Computed values

Task: estimate the r2SCAN result for Pd4InGaAl4 [C2/m] (at 9 GPa).
Answer: lattice constant a 12.55 Å, unit-cell edge length b 4.215 Å, c-axis lattice parameter 7.344 Å, calculated density 7.564 g/cm³, average nearest-neighbor distance 2.470 Å and minimum distance from Al to its nearest neighbors 2.439 Å

Q: What does PBEsol give for Mg4Cd2TeSe5 [P1] (uniaxially strained by -2% along [001])?
A: The lattice constant a is 7.393 Å, the unit-cell edge length b is 7.470 Å, the c-axis lattice parameter is 7.281 Å, the calculated density is 4.225 g/cm³, the average nearest-neighbor distance is 2.589 Å and the minimum distance from Mg to its nearest neighbors is 2.551 Å.

Q: What does r2SCAN give for AgInSe2 [R-3m] ((11-20) biaxial strain, ε = +0.75%)?
A: The lattice constant a is 3.980 Å, the c-axis lattice parameter is 20.05 Å, the calculated density is 6.943 g/cm³, the average nearest-neighbor distance is 2.806 Å, the minimum distance from Se to its nearest neighbors is 2.782 Å and the longest Se–X distance (X = first-shell neighbor) is 2.894 Å.
Experiment gives AgInSe2 (α-NaFeO2 type, R-3m) a = 3.947, c = 19.884 Å (300 K, high-pressure phase, metastable at 1 bar). Experiment gives unstrained AgInSe2 (chalcopyrite, I-42d) a density of 5.81 g/cm³ (X-ray).

Task: estimate the r²SCAN+rVV10 result for SnTiS2Se2 [P3m1] (at 8 GPa).
Answer: lattice constant a 3.527 Å, c-axis lattice parameter 22.04 Å, calculated density 5.434 g/cm³, average nearest-neighbor distance 2.501 Å, minimum distance from S to its nearest neighbors 2.402 Å and longest S–X distance (X = first-shell neighbor) 2.522 Å

Task: estimate the r2SCAN result for BaIr2Ni [R-3m].
Answer: lattice constant a 4.330 Å, c-axis lattice parameter 16.97 Å, calculated density 10.49 g/cm³ and average nearest-neighbor distance 2.633 Å

Q: What does r2SCAN give for In3GaN2As2 [Amm2]?
A: The lattice constant a is 3.781 Å, the unit-cell edge length b is 7.780 Å, the c-axis lattice parameter is 10.91 Å, the calculated density is 6.125 g/cm³ and the average nearest-neighbor distance is 2.242 Å.

Task: estimate the HSE06 result for Mg2Sc2MoWO8 [C2/m] (remark: not the ground state).
Answer: lattice constant a 10.58 Å, unit-cell edge length b 6.313 Å, c-axis lattice parameter 5.842 Å, calculated density 5.556 g/cm³, average nearest-neighbor distance 2.013 Å and cell angle beta (conventional cell) 123.2 deg

Q: What does HSE06+D3 give for alpha-KrF2 (under 6 GPa)?
A: The lattice constant a is 3.796 Å, the c-axis lattice parameter is 6.326 Å, the calculated density is 4.438 g/cm³, the average nearest-neighbor distance is 1.868 Å, the minimum distance from Kr to its nearest neighbors is 1.868 Å and the longest Kr–X distance (X = first-shell neighbor) is 1.868 Å.
When KrF2 (I4/mmm) at ambient pressure is measured, a = 4.179, c = 6.489 Å (single crystal, 148 K, single-crystal X-ray diffraction). When KrF2 (solid) at ambient pressure is measured, the density is 3.24 g/cm³.

Q: What does r2SCAN give for chalcopyrite AgInS2 [I-42d] (-1.5% biaxial strain in the (001) plane)?
A: The lattice constant a is 5.804 Å, the c-axis lattice parameter is 11.59 Å, the calculated density is 4.881 g/cm³, the average nearest-neighbor distance is 2.495 Å, the minimum distance from S to its nearest neighbors is 2.477 Å and the longest S–X distance (X = first-shell neighbor) is 2.547 Å.
Experimentally, unstrained AgInS2 (chalcopyrite, I-42d) has a = 5.82, c = 11.17 Å (298 K) and a density of 5 g/cm³ (X-ray).

Q: What does r2SCAN give for Ca3AlN3 [P4/mmm] (uniaxially strained by +1% along [001])?
A: The lattice constant a is 3.537 Å, the c-axis lattice parameter is 9.110 Å, the calculated density is 2.757 g/cm³, the average nearest-neighbor distance is 2.100 Å, the minimum distance from N to its nearest neighbors is 1.749 Å and the longest N–X distance (X = first-shell neighbor) is 2.501 Å.
As measured, unstrained Ca3AlN3 (monoclinic, P21/c) has a density of 2.993 g/cm³ (single crystal, calculated from X-ray cell).

Task: estimate the r2SCAN result for TiZrTa2Si2 [I4mm].
Answer: lattice constant a 3.801 Å, c-axis lattice parameter 14.43 Å, calculated density 8.876 g/cm³ and average nearest-neighbor distance 2.700 Å

Q: What does r2SCAN give for AgMnInTe3 [P1] ((100) biaxial strain, ε = -3%)?
A: The lattice constant a is 4.642 Å, the unit-cell edge length b is 6.252 Å, the c-axis lattice parameter is 7.620 Å, the calculated density is 5.651 g/cm³, the average nearest-neighbor distance is 2.716 Å and the minimum distance from Ag to its nearest neighbors is 2.746 Å.

Q: What does r2SCAN give for LaAg2Si2 [Fmmm]?
A: The lattice constant a is 6.083 Å, the unit-cell edge length b is 6.097 Å, the c-axis lattice parameter is 10.66 Å, the calculated density is 6.899 g/cm³, the average nearest-neighbor distance is 2.637 Å and the avg. distance from Ag to its 4 NNs is 2.622 Å.

Q: What does r2SCAN give for NbPd2Al [P4/mmm] (at 8 GPa)?
A: The lattice constant a is 2.826 Å, the c-axis lattice parameter is 7.268 Å, the calculated density is 9.520 g/cm³, the average nearest-neighbor distance is 2.620 Å, the minimum distance from Al to its nearest neighbors is 2.552 Å and the longest Al–X distance (X = first-shell neighbor) is 2.826 Å.

Q: What does r2SCAN give for Al4CO4 [Cmc21] (+2% uniaxial strain along [010])?
A: The lattice constant a is 5.712 Å, the unit-cell edge length b is 8.709 Å, the c-axis lattice parameter is 9.042 Å, the calculated density is 2.716 g/cm³, the average nearest-neighbor distance is 1.803 Å and the minimum distance from C to its nearest neighbors is 1.897 Å.
Experimentally, Al4CO4 (Cmc21) has a = 5.76, b = 8.537, c = 9.121 Å (diffraction, on the paper's own axes).

Q: What does r2SCAN give for CsRbLiAlH6 [P3m1]?
A: The lattice constant a is 6.039 Å, the c-axis lattice parameter is 4.907 Å, the calculated density is 2.768 g/cm³ and the average nearest-neighbor distance is 2.038 Å.

Task: estimate the r²SCAN+D3(BJ) result for Sb4Se3 [R-3m] (uniaxially strained by -2% along [1-100]).
Answer: lattice constant a 4.059 Å, c-axis lattice parameter 41.14 Å, calculated density 6.070 g/cm³, average nearest-neighbor distance 2.833 Å, minimum distance from Se to its nearest neighbors 2.790 Å and longest Se–X distance (X = first-shell neighbor) 2.990 Å

Q: What does r2SCAN give for Ga4BAs5 [R3m]?
A: The lattice constant a is 3.894 Å, the c-axis lattice parameter is 47.86 Å, the calculated density is 5.265 g/cm³, the average nearest-neighbor distance is 2.335 Å, the minimum distance from Ga to its nearest neighbors is 2.410 Å and the longest Ga–X distance (X = first-shell neighbor) is 2.450 Å.

Q: What does r2SCAN give for BaSrNi4 [Immm]?
A: The lattice constant a is 3.975 Å, the unit-cell edge length b is 6.885 Å, the c-axis lattice parameter is 9.069 Å, the calculated density is 6.151 g/cm³ and the average nearest-neighbor distance is 2.598 Å.

Task: estimate the r²SCAN+D3(BJ) result for Al2S3 [Cm].
Answer: lattice constant a 6.157 Å, unit-cell edge length b 3.556 Å, c-axis lattice parameter 8.880 Å, calculated density 2.565 g/cm³, average nearest-neighbor distance 2.268 Å and mean S NN distance 2.269 Å
Experiment gives Al2S3 (wurtzite, P63mc) a density of 2.55 g/cm³.

Q: What does r2SCAN give for BaSrMg4 [F-43m]?
A: The lattice constant a is 9.232 Å, the calculated density is 2.720 g/cm³ and the average nearest-neighbor distance is 3.450 Å.

Q: What does r2SCAN give for Mn8N [Fm-3m]?
A: The lattice constant a is 7.906 Å, the calculated density is 6.095 g/cm³ and the average nearest-neighbor distance is 2.179 Å.

Q: What does HSE06 give for Cu2HgBrCl2I [P1] ((001) biaxial strain, ε = +1.6%)?
A: The lattice constant a is 5.989 Å, the unit-cell edge length b is 6.042 Å, the c-axis lattice parameter is 6.806 Å, the calculated density is 4.974 g/cm³, the average nearest-neighbor distance is 2.442 Å and the minimum distance from Cl to its nearest neighbors is 2.326 Å.

Task: estimate the r2SCAN result for Y2C3N6 [C2/m] (+1.2% biaxial strain in the (001) plane).
Answer: lattice constant a 14.47 Å, unit-cell edge length b 3.824 Å, c-axis lattice parameter 5.202 Å, calculated density 3.458 g/cm³, average nearest-neighbor distance 1.425 Å and minimum distance from N to its nearest neighbors 1.209 Å